MgGa5O8 in F-43m was studied in HSE06, where its calculated energy gap equals 0.00 eV.
Germanium substituting for tin in perovskite CdSnO3 (on 1 of 8 sublattice sites) was studied in ωB97X, where its calculated maximum gap around the Fermi energy equals 7.442 eV and its calculated E_gap (HOMO-LUMO) equals 7.442 eV. In experiments on undoped CdSnO3 (Pnma), the optical gap is 3.0 eV (at an unstated temperature).
MgAlGaSnAs4 in I-4, no. 82 was studied in HSE06, where its calculated energy gap equals 1.59 eV.
The (11-20) surface of BaInGe in P3m1, no. 156 (d_slab = 11.4 Å) was studied in LDA, where its workfunction equals 3.61 eV.
Within SOGGA, the (110) surface of Hf6N5 in C2/m, no. 12 (d_slab = 9.1 Å) (remark: doubtful: it includes the strain energy of another functional's geometry) is found to have a surface energy σ of 2.65 J/m².
The (110) surface of Ba4SrZn5 in P4/mmm, no. 123 (d_slab = 8.4 Å) was studied in r²SCAN, where its workfunction equals 2.53 eV.
Within r²SCAN, cadmium substituting for aluminum in AlSb in Pa-3, no. 205 (on 1 of 16 sublattice sites) is found to have a lattice parameter a of 7.578 angstrom, an average bond length at the dopant site (4 nearest neighbors) of 2.828 angstrom and a change in cell volume per atom of 0.471 %.
CuBC4N4 in P-43m, no. 215 was studied in PBEsol+SOC, where its calculated maximum gap around the Fermi energy equals 3.267 eV and its calculated E_gap (HOMO-LUMO) equals 3.267 eV.
Within PBEsol, Ti3Pd2PtIn3 in P-62m, no. 189 is found to have a V/N of 17.2 Å³ per atom.
Within PBEsol, the (100) surface of LaNiCuSi2 in P4/nmm, no. 129 (d_slab = 8.2 Å) is found to have a workfunction of 3.91 eV.
A neutral tellurium vacancy (next to 3 Mo) in WMo3S6Te2 in Pm, no. 6 (24-site supercell) was studied in HSE06, where its calculated maximum gap around the Fermi energy equals 0.506 eV and its calculated E_gap (HOMO-LUMO) equals 0.506 eV.
Within PBEsol, rhenium substituting for tantalum (site 2 of 2) in anosovite-type Ta3N5 (on 1 of 18 sublattice sites) is found to have a substitution energy E_sub of 4.28 eV.
Ti substituting for Mo (site 1 of 2) in α-NiMoO4 in C2/m (1 in 4) was studied in optB88-vdW, where its calculated maximum gap around the Fermi energy equals 0.284 eV and its calculated E_gap (HOMO-LUMO) equals 0.284 eV. As measured, undoped NiMoO4 (C2/m) has a band gap of 2.0 eV.
Within vdW-DF2, a neutral Al vacancy (5-fold site) in La3Au8Al3 in P-1 (28-atom cell, from the pure elements) (remark: doubtful: it includes the strain energy of another functional's geometry) is found to have a formation energy E_f of 0.78 eV.
InCuGa2O4 in P-1 was studied in PBEsol (remark: doubtful: it relaxed to a cell whose proportions differ from the given one's by over 8%), where its electronic density of states near the Fermi level (within about 0.4 eV) equals 0.117 states/eV per atom.
Iron substituting for gallium (site 2 of 5) in Ga5Al3N7P in P3m1, no. 156 (20% Fe-doped) was studied in SCAN (remark: doubtful: the moment doesn't fit the electron count, so bands are partly filled on this k-mesh), where its calculated E_gap (HOMO-LUMO) equals 0.000 eV.
Within PBEsol, tin substituting for indium (next to 4 As) in In4AlN2As3 in Cm, no. 8 (on 1 of 12 sublattice sites) is found to have a substitution energy E_sub of 0.12 eV.
The (101) surface of LaNbO4 in I41/a, no. 88 (d_slab = 14.6 Å) was studied in PET-MAD-S 1.6+D3(BJ) (machine-learned potential), where its surface energy σ equals 1.20 J/m².
NbW2Mo8 in C2/m, no. 12 was studied in HSE06 (remark: doubtful: it includes the strain energy of another functional's geometry), where its formation energy equals -0.04 eV/atom.
Within CHGNet 0.3.0 (machine-learned potential), GaVO4 in Cmcm is found to have a min. optical phonon freq. at Γ (imag. as negative) of 98.62 cm^-1.
A neutral scandium vacancy (site 2 of 3) in Y2Sc3InN6 in C2, no. 5 (36-site supercell, all Δμ = 0 relative to the elemental phases) was studied in PET-OMat-S (machine-learned potential), where its formation energy E_f equals 8.52 eV.
The (110) surface of TiCu8 in I4/mmm, no. 139 (d_slab = 10.9 Å) was studied in r²SCAN, where its electronic density of states near the Fermi level (within about 0.2 eV) equals 0.699 states/eV per atom.
The (110) surface of LaInOSe2 in Aem2, no. 39 (d_slab = 7.9 Å) was studied in HISS, where its ionization potential equals 6.24 eV.
Within HSE06, BaCuGe3 in I4mm, no. 107 is found to have a calculated energy gap of 0.00 eV.